First-principles data

[r2SCAN+rVV10 shifted to the HSE06 gap] orthorhombic YAsS₃ (Ama2): refractive index for 589 nm light polarised parallel to the a-axis = 2.57, b-axis refractive index at 589 nm = 2.77, index of refraction along c at a wavelength of 589 nm = 2.75
[r2SCAN] monoclinic potassium lanthanum tetraphosphate (P2₁): band gap pressure coefficient = 127 meV/GPa, calculated band-gap deformation potential dE_g/d ln V = -5.43 eV, calculated V(∂E_g^dir/∂V) = -5.34 eV, K = 42.9 GPa
[r2SCAN] tetragonal Al₂AgSc₆ (P4₂/mnm): mean Bader effective charge Q_B of Sc = 1.07 e, mean Bader effective charge Q_B of Ag = -1.74 e, mean Bader effective charge Q_B of Al = -2.26 e
[r2SCAN+rVV10] monoclinic C₈H₄Br₃N (P2₁/c): energy separation ΔE to the next valence band = 0.00 eV
[r2SCAN] monoclinic FeCrSb₄ (P2/m): first-neighbor distance r(Fe–Sb) = 2.59 Å, first-neighbor distance r(Cr–Sb) = 2.74 Å
[r2SCAN] rhombohedral Cr₃Ta₂Si (R-3m): average volume per atom = 14 Å³ per atom
[r2SCAN] scheelite-type RbTcO4 (I41/a): electron occupation of the 4p subshell per rubidium atom = 6.0, occupied Rb 4p band centre relative to the VBM = -7.44 eV, electron occupation of the 4d subshell per technetium atom = 4.2, occupied Tc 4d band centre relative to the VBM = -3.86 eV, electron occupation of the 2p subshell per oxygen atom = 4.7, occupied O 2p band centre relative to the VBM = -1.49 eV
[r2SCAN] rhombohedral Zn₉Hf₂Sc (R-3m): average volume per atom = 16 Å³ per atom
[r2SCAN] orthorhombic PtIrRhMn (Pmmm): first-neighbor distance r(Mn–Ir) = 2.71 Å, first-neighbor distance r(Rh–Pt) = 2.71 Å
[r2SCAN] tetragonal Ir₅Nb₄Sb₅ (I-4): electron occupation of the 5p subshell per antimony atom = 3.4, occupied Sb 5p band centre relative to the VBM = -3.48 eV
[r2SCAN] rhombohedral AlZn₃Pd₃ (R-3m): shear modulus = 39.5 GPa, Young's modulus E = 108 GPa, Poisson's coefficient ν = 0.37, mass density = 8.37 g/cm3, K = 136 GPa, Ranganathan–Ostoja-Starzewski anisotropy index = 4.5
[r2SCAN] orthorhombic Ir₃Co₂Ca₂B₄ (Fmmm): electron occupation of the 3d subshell per cobalt atom = 7.9, barycentre of the filled part of the Co 3d band referenced to the Fermi energy = -2.10 eV, electron occupation of the 5d subshell per iridium atom = 8.0, barycentre of the filled part of the Ir 5d band referenced to the Fermi energy = -3.22 eV, electron occupation of the 2p subshell per boron atom = 2.7, barycentre of the filled part of the B 2p band referenced to the Fermi energy = -3.90 eV
[r2SCAN] monoclinic Zn₅Rh₄Ge (C2/m): shear modulus = 59.5 GPa, Young's modulus E = 160 GPa, Poisson's coefficient ν = 0.34, mass density = 9.90 g/cm3, K = 169 GPa, Ranganathan–Ostoja-Starzewski anisotropy index = 1.5
[r2SCAN+U+rVV10] trigonal CsGeVCl₆ (P312): E_hull = 88 meV per atom, mass density = 2.73 g/cm3
[r2SCAN] SrCu4As2 (P42/mnm): average volume per atom = 16 Å³ per atom; vs measured: SrCu4As2 (R-3m): volume 17.08 Å³/atom (diffraction)
[r2SCAN+U] monoclinic FeGdCsO₃ (P2₁/m): first-neighbor distance r(Fe–O) = 1.96 Å, first-neighbor distance r(Gd–O) = 2.32 Å, first-neighbor distance r(Cs–O) = 3.18 Å